AlTi [#187], SL with (m, n) = (3, 3)
functional: PBE
mean atomic volume: 16.9 Å³/atom

α-Sn
functional: PET-MAD-S 1.6 (machine-learned potential)
mean atomic volume: 35.6 Å³/atom
experimental value: volume 34.19 Å³/atom (diffraction)